| crystal | space group | case | functional | result | expt. |
|---|---|---|---|---|---|
| PbHg4S3Se2 | C2/m, no. 12 | keeping the PbCd4S3Se2 lattice | DFT (LDA) | electronic DOS in a window of about ±0.2 eV centered on the Fermi energy 0.204 states/eV per atom | - |
| L12 PtCu3 | - | - | DFT-PBEsol | formation energy per atom -0.1 eV atom⁻¹ | formation enthalpy = -43.2 kJ/mol |